Simulation summary

PBE gives Co2B (I4/mcm) a lattice constant a of 4.949 Å, a lattice constant c of 4.254 Å, a density of 8.204 g/cm³, a mean distance to the nearest neighbour of 2.126 Å and a shortest distance between two atoms of 2.126 Å. Experiment gives Co2B (I4/mcm) a = 5.01, c = 4.21 Å (CuAl2 type (C16)) and a density of 8100 kg/m³.

rev-vdW-DF2 predicts that BN (#187) has a lattice constant a of 2.511 Å, a lattice constant c of 6.479 Å, a density of 2.331 g/cm³, a mean distance to the nearest neighbour of 1.449 Å and a mean spacing of the layers of 3.239 Å. As measured, BN (P-6m2) has a = 2.504, c = 6.674 Å (α-BN, graphite type). As measured, BN (zincblende, F-43m) has a density of 3.45 g/cm³ (experimental, not X-ray).

PBE predicts that Hf-site Ta (site 2 of 2) in ordered Hf$_{0.75}$Zr$_{0.25}$O$_{2}$ (#121) (1 in 12) has a lattice constant a of 5.089 Å, a lattice constant c of 10.47 Å, a mean distance from the doped site to its 4 nearest neighbours of 2.006 Å and a change in volume per atom of -0.076 %.

PBE gives ordered In$_{0.5}$Al$_{1.5}$O$_{3}$ (#146) a lattice constant a of 5.005 Å and a lattice constant c of 13.46 Å.

PBE predicts that Mo-site W (site 2 of 2) in MoFePSb (#6) (25% W) has a lattice constant a of 6.073 Å, a lattice constant b of 3.314 Å, a lattice constant c of 6.247 Å, a mean distance from the doped site to its 9 nearest neighbours of 2.691 Å and a change in volume per atom of -0.118 %.

PBEsol gives Al substituting for Cd in Mg2SnCdSe4 (P4/mmm) (1 in 4) a lattice constant a of 3.996 Å, a lattice constant c of 11.21 Å, a mean distance from the doped site to its 6 nearest neighbours of 2.650 Å and a change in volume per atom of -0.881 %.

PBE predicts that Mo (Im-3m) has a lattice constant a of 3.160 Å. When it is measured, a = 3.15 Å (bcc, 298 K).

PBE gives Hf4TiCN4 (Cm) a lattice constant a of 5.535 Å, a lattice constant b of 3.196 Å and a lattice constant c of 13.12 Å.

PBE predicts that hexagonal WO$_{3}$ (#191) has a lattice constant a of 7.459 Å and a lattice constant c of 3.834 Å. Experiment gives it a = 7.298, c = 3.899 Å (diffraction).

PBE+D3(BJ) predicts that I substituting for S (next to 3 Mo) in NbMoS2Se2 (P3m1) (under -0.8% of biaxial strain in the (0001) plane, 1 in 8) has a lattice constant a of 3.260 Å, a lattice constant c of 12.44 Å, a mean distance from the doped site to its 3 nearest neighbours of 2.729 Å and a change in volume per atom of 0.628 %.

LDA predicts that In$_{2}$Cs$_{2}$Br$_{3}$F$_{3}$ (#160) has a lattice constant a of 7.218 Å, a lattice constant c of 17.31 Å, a density of 5.053 g/cm³, a mean distance to the nearest neighbour of 2.531 Å and a mean distance from Cs to its 3 nearest neighbours of 3.246 Å.

PBE gives Ge-site Sb in GeCSi$_{6}$ (#146) (1 in 4) a lattice constant a of 9.032 Å, a lattice constant c of 5.515 Å, a mean distance from the doped site to its 4 nearest neighbours of 2.469 Å and a change in volume per atom of 1.206 %.

LDA predicts that Sc$_{2}$S$_{2}$Se (#119) has a lattice constant a of 3.775 Å, a lattice constant c of 16.00 Å, a density of 3.394 g/cm³, a mean distance to the nearest neighbour of 2.475 Å and a shortest distance between two atoms of 2.393 Å.

PBEsol predicts that Al-site Cd in AlN (1 in 18) has a lattice constant a of 3.136 Å, a lattice constant c of 5.038 Å, a mean distance from the doped site to its 4 nearest neighbours of 2.164 Å and a change in volume per atom of 2.571 %.

PBEsol gives Ga-site Pb in AlGaO$_{3}$ (#148) (1 in 8) a lattice constant a of 4.950 Å, a lattice constant c of 13.38 Å, a mean distance from the doped site to its 6 nearest neighbours of 2.268 Å and a change in volume per atom of 3.572 %.

PBEsol gives S-site Br in ordered MgS$_{0.5}$Se$_{0.5}$ (#12) (under -2.4% of biaxial strain in the (11-20) plane ({110} on the underlying cubic axes), 1 in 9) a lattice constant a of 6.354 Å, a lattice constant b of 3.871 Å, a lattice constant c of 6.357 Å, a mean distance from the doped site to its 6 nearest neighbours of 2.788 Å and a change in volume per atom of 1.543 %.

PBE predicts that TaHfO$_{4}$ (#166) has a lattice constant a of 3.546 Å, a lattice constant c of 17.64 Å, a density of 10.98 g/cm³, a mean distance to the nearest neighbour of 2.175 Å and a shortest distance between two atoms of 2.170 Å.

PBE predicts that TiZrN$_{2}$O (#9) has a lattice constant a of 9.089 Å, a lattice constant b of 5.415 Å and a lattice constant c of 5.755 Å.

PBEsol gives Mo-site Nb in MoReO$_{6}$ (#99) (1 in 4) a lattice constant a of 5.332 Å, a lattice constant c of 3.854 Å, a mean distance from the doped site to its 6 nearest neighbours of 1.964 Å and a change in volume per atom of 1.384 %.

r2SCAN+D3(BJ) predicts that S-site Cl (next to 1 Mo and 2 Ta) in ordered TaW$_{0.5}$Mo$_{0.5}$S$_{4}$ (#25) (12.5% Cl) has a lattice constant a of 3.235 Å, a lattice constant b of 12.30 Å, a lattice constant c of 5.620 Å, a mean distance from the doped site to its 3 nearest neighbours of 2.509 Å and a change in volume per atom of -0.344 %.

PBEsol gives AlCoPt (#107) a lattice constant a of 2.751 Å, a lattice constant c of 10.10 Å, a density of 12.20 g/cm³, a mean distance to the nearest neighbour of 2.508 Å and a shortest distance between two atoms of 2.452 Å.

PBE predicts that Ge substituting for Al in NiAl (R-3m) (1 in 16) has a lattice constant a of 2.735 Å, a lattice constant c of 11.70 Å, a mean distance from the doped site to its 12 nearest neighbours of 2.624 Å and a change in volume per atom of 0.126 %.

PBEsol gives HfN (P63/mmc) (under +1% of biaxial strain in the (0001) plane) a lattice constant a of 3.155 Å and a lattice constant c of 5.352 Å.

r²SCAN gives ordered Hf$_{0.25}$Zr$_{0.25}$Ti$_{0.5}$O$_{2}$ (#3) a lattice constant a of 4.779 Å, a lattice constant b of 5.636 Å and a lattice constant c of 5.037 Å.

PBEsol gives ferroelectric orthorhombic HfO$_{2}$ a lattice constant a of 5.205 Å, a lattice constant b of 4.998 Å, a lattice constant c of 5.021 Å, a density of 10.70 g/cm³, a mean distance to the nearest neighbour of 2.054 Å and a shortest distance between two atoms of 2.026 Å. Experiment gives HfO2 (phase not stated) a density of 10.108 g/cm³ (X-ray diffraction).

PBEsol gives Au-site In in AgAu$_{4}$Y (#216) (1 in 16) a lattice constant a of 7.715 Å, a mean distance from the doped site to its 6 nearest neighbours of 2.716 Å and a change in volume per atom of 0.928 %.

PBE+D3(BJ) predicts that As substituting for Se (site 4 of 4) in TiPt2S2Se4 (P3m1) (6.25% As) has a lattice constant a of 3.628 Å, a lattice constant c of 15.38 Å, a mean distance from the doped site to its 3 nearest neighbours of 2.500 Å and a change in volume per atom of -0.758 %.

PBEsol predicts that N-site Cl in Cr$_{2}$Nb$_{2}$CN (#99) (1 in 4) has a lattice constant a of 3.081 Å, a lattice constant c of 7.299 Å, a mean distance from the doped site to its 6 nearest neighbours of 2.353 Å and a change in volume per atom of 3.977 %.

PBEsol gives Ru$_{3}$LaSi$_{2}$ (#191) a lattice constant a of 5.639 Å and a lattice constant c of 3.559 Å. In the lab, it shows a = 5.676, c = 3.558 Å (powder XRD at room temperature).

r2SCAN+D3(BJ) predicts that HfTe$_{5}$ (#63) has a lattice constant a of 3.992 Å, a lattice constant b of 14.72 Å, a lattice constant c of 13.66 Å, a density of 6.759 g/cm³, a mean distance to the nearest neighbour of 2.882 Å and a mean spacing of the layers of 7.359 Å. Experiment gives it a = 3.971, b = 14.499, c = 13.729 Å (295 K, powder diffraction, on the paper's own axes) and a density of 6.858 g/cm³ (X-ray lattice constants).

PBEsol gives TiBeCTe (#160) a lattice constant a of 3.323 Å, a lattice constant c of 18.77 Å, a density of 5.454 g/cm³, a mean distance to the nearest neighbour of 2.026 Å and a shortest distance between two atoms of 1.872 Å.

PBE gives MoNb (#65) a lattice constant a of 3.229 Å, a lattice constant b of 4.603 Å, a lattice constant c of 4.527 Å, a density of 9.321 g/cm³, a mean distance to the nearest neighbour of 2.780 Å and a shortest distance between two atoms of 2.780 Å.